Simulation summary

* PtAl7 (No. 65), at the lattice parameters of NiAl7: PBE mean nearest-neighbour distance 2.715 Å, mean distance d_avg of the 12 nearest atoms from the Pt site 2.761 Å
* Mg3ZnO4 (No. 12), (001) in-plane biaxial strain of +0.5%: rigid-ion Morse (force field) strain energy Es 0.488 meV/atom, ⟨σ∥⟩ (tension positive) 1.652 GPa
* CaZrO2I2 (No. 99), at p = 2 GPa: HSE06@PBE calculated lowest direct bandgap 3.633 eV
* ZrSn3O8 (No. 3): PBE (remark: doubtful) orientationally averaged effective hole mass (harmonic average) 3.071 mₑ
* alpha-CuAlCl4, applied [001]–[110] shear of +3%: PBEsol minimum optical phonon frequency ω_min at the Γ point (imaginary modes negative) 52.39 cm^-1, mean clamped-ion dielectric constant 3.171, n∞ (orientational average) 1.781
* ScGaAl2N4 (No. 8), uniaxial strain ∥ [010]: -4.5%, transverse dimensions constant: r²SCAN orientationally averaged effective hole mass (harmonic average) 1.135 mₑ, strain energy Es 26.38 meV/atom, uniaxial stress (tension positive) -16.53 GPa
* Sn3GeO8 (No. 65): r²SCAN+rVV10 orientationally averaged effective hole mass (harmonic average) 1.467 mₑ
* NaNbOH3 (No. 2), at p = 3 GPa: PBE density of electronic states g(E) within roughly 0.4 eV on either side of the Fermi level 0.159 states/eV per atom
* CdSnAl4O8 (F-43m): PBEsol (remark: doubtful: it includes the strain energy of another functional's geometry) ΔHf -2.37 eV/atom
* In3Ga5N8 (No. 6): vdW-DF-C09 calculated band gap Eg 0.81 eV
* Cs6OCl4 (No. 167), (0001) in-plane biaxial strain of -2%: PBE strain perpendicular to the (0001) plane 1.139 %
* AuGaSTe (No. 69): optB88-vdW ΔHf 0.00 eV/atom
* SnGeSi2O8 (No. 5): SevenNet-0 (machine-learned potential) (remark: without LO-TO splitting) highest optical phonon frequency at Γ 1050 cm^-1
* HfZr5Au2Ag (Fmm2), +4.5% biaxial strain in the (001) plane: r²SCAN volume 21.5 Å^3/atom
* Fe2NiSi (No. 216), at p = 10 GPa: PBEsol length of lattice vector a 5.488 Å, ρ 7.977 g cm⁻³, mean nearest-neighbour distance 2.376 Å, minimum distance from Fe to its nearest neighbors 2.376 Å, longest Fe–X distance (X = first-shell neighbor) 2.376 Å, relative change in volume ΔV/V0 -4.087 % [lab value: Fe2NiSi (inverse Heusler, Hg2CuTi type, F-43m) at ambient pressure: a = 5.671 Å (XRD refinement)]
* GaAlN2 (No. 156), P3m1 configuration, 50% heteroatomic pairs: PET-OMAD-S+D3(BJ) (machine-learned potential) volume 10.7 Å^3/atom